First-principles data

| Compound | Symmetry | System | measured | Method | Remark | Result |
|---|---|---|---|---|---|---|
| V2O5 | Cc | Nb on V's site, site 4a at 0.2 0.27 0.71, in the growth that favours it most | - | r²SCAN with HSE06 band edges | - | defect formation energy with E_F halfway between the VBM and CBM 0.46 eV |
| Ag7Au3Zn | P3m1 | 197Au Mössbauer spectrum | - | r²SCAN | - | quadrupole splitting (QS) at the Au site -1.45 mm/s; V_zz(Au) -12.3 ×10²¹ V/m²; EFG asymmetry (Au) 0.83 |
| As1 Ga1 | - | gallium-selenium pair (Ga_As–Se_As) | - | HSE06 | - | total magnetic moment in charge state 0 1 μ_B; total magnetic moment in charge state -1 0 μ_B |
| Eu1 Ge2 Ni2 | I4/mmm, #139 | - | Néel temperature = 30.8 K (for Eu, of the Eu moments, on a single crystal), Curie-Weiss temperature = -9.7 K (for Eu, from the magnetic susceptibility, on a single crystal) | r²SCAN+U | - | antiferromagnetic ordering temperature 16 K; magnetic transition temperature from mean-field theory (MFT) 27 K; θ_CW 8.8 K |
| Na1 O4 V2 | C2/c, #15 | - | - | r²SCAN0 | - | formation energy from the elements -2.7 eV atom⁻¹ |
| Ag1 Au7 Ga2 Sn2 | I4/mmm, #139 | - | - | r²SCAN | - | V_zz(Ag) 0.59 ×10²¹ V/m²; EFG asymmetry (Ag) 0.19 |
| Au1 Ba3 Pt2 | Cmmm, #65 | - | - | r²SCAN | - | V_zz(Pt) 1.96 ×10²¹ V/m²; EFG asymmetry (Pt) 0.30; V_zz(Au) -2.44 ×10²¹ V/m²; EFG asymmetry (Au) 0.87; Au NQCC (absolute value) 32.2 MHz; highest zero-field quadrupole resonance frequency of the Au nuclei 18.0 MHz |
| Cr4 Gd4 O11 | P1, #1 | - | - | r²SCAN | - | magnetic transition temperature from mean-field theory (MFT) 479 K |
| Ba3TeS2 | P-3m1 | - | - | HSE06+SOC | - | intrinsic Seebeck coefficient at 900 K with DOS scattering -718 μV K⁻¹ |
| FeNiIrZn | I-4m2 | 193Ir Mössbauer spectrum | - | r²SCAN | - | quadrupole splitting (QS) at the Ir site 1.22 mm/s; V_zz(Ir) 7.88 ×10²¹ V/m²; EFG asymmetry (Ir) 0.00 |
| Mg0.9375Zn0.0625S/Al0.5625In0.4375P heterostructure, strained to Ge (110) | - | - | - | HSE06+SOC | this method failed a lab check: barrier for electrons | electron barrier from Mg0.9375Zn0.0625S into Al0.5625In0.4375P -0.271 eV |
| Bi(0001) on YF3(010) (β-YF3 structure) | - | - | - | r²SCAN+rVV10 | - | interlayer distance at the interface 2.86 Å |
| Al2 Au2 Bi1 | I4/mmm, #139 | - | - | r²SCAN | - | V_zz(Au) -14.7 ×10²¹ V/m²; EFG asymmetry (Au) 0.00; Au NQCC (absolute value) 194 MHz; highest zero-field quadrupole resonance frequency of the Au nuclei 97.2 MHz |
| Ba8 Bi1 P4 | F-43m, #216 | - | - | r²SCAN+rVV10 | - | energy above the convex hull 135 meV per atom; atomization energy per atom 3.75 eV atom⁻¹; crystal density 3.81 g cm⁻³; SOC-corrected formation energy -1.094 eV atom⁻¹ |
| Tl2CrSnBr6 | P-1 | - | - | r²SCAN+U+rVV10 | - | electron density-of-states effective mass 4.8 m₀; effective DOS N_c (T = 300 K) 2.6e+20 cm⁻³; separation between the lowest conduction band and the next one of the same spin 1.31 eV; effective mass (holes) 1.7 m₀; valence band DOS mass 2.2 m₀; effective density of states at the valence band edge at 300 K 8.1e+19 cm⁻³ |
| Cu2 Mn1 Na2 Se4 | C2/m, #12 | - | - | r²SCAN+SOC | - | m_orb(Cu) for M ∥ [0.85 0 1] 0.007 μ_B; m_orb(Mn) for M ∥ [0.85 0 1] 0.024 μ_B; Mn orbital moment for magnetization along the b axis 0.016 μ_B |
| SrIrCl6 | C2/c | - | - | r²SCAN+rVV10 | - | Ir NQCC (absolute value) 347 MHz; highest zero-field quadrupole resonance frequency of the Ir nuclei 174 MHz |
| Al3 Ir1 Pt2 | P4/mmm, #123 | - | - | r²SCAN | - | V_zz(Ir) 15.2 ×10²¹ V/m²; EFG asymmetry (Ir) 0.00; Ir NQCC (absolute value) 300 MHz; highest zero-field quadrupole resonance frequency of the Ir nuclei 150 MHz; V_zz(Pt) 6.77 ×10²¹ V/m²; EFG asymmetry (Pt) 0.00 |
| Ga1 In1 O4 Zn1 | R3m, #160 | silicon incorporated on the gallium sublattice | - | r²SCAN with HSE06 band edges | further charges may be stable | (+/0) donor level above the valence band 2.98 eV |
| BaLa2ZnO5 | I4/mcm | Y on Ba's site, in the growth that favours it most | - | r²SCAN with HSE06 band edges | further charges may be stable | defect formation energy of the +1 charge state for E_F at the valence band edge -0.77 eV |
| CoIr | P4/mmm | - | - | r²SCAN | - | Ir NQCC (absolute value) 230 MHz; highest zero-field quadrupole resonance frequency of the Ir nuclei 115 MHz |
| Au1 Pd2 Y8 | C2/m, #12 | - | - | r²SCAN | - | Au NQCC (absolute value) 70.8 MHz; highest zero-field quadrupole resonance frequency of the Au nuclei 40.7 MHz |
| Ba1 Bi2 O1 Sr3 | I4mm, #107 | - | - | HSE06+SOC | - | intrinsic carrier density at 300 K 9.5e+12 cm⁻³ |
| SiN1.333 glass | - | missing nitrogen atom, site-averaged | - | HSE06 | this method missed its lab check in oxides; a learned potential made the glass; only 1 of 12 sites gave a value | vertical defect level above E_v, charge state +1 to +2 -0.87 eV; vertical defect level below E_c, charge state +1 to +2 5.01 eV |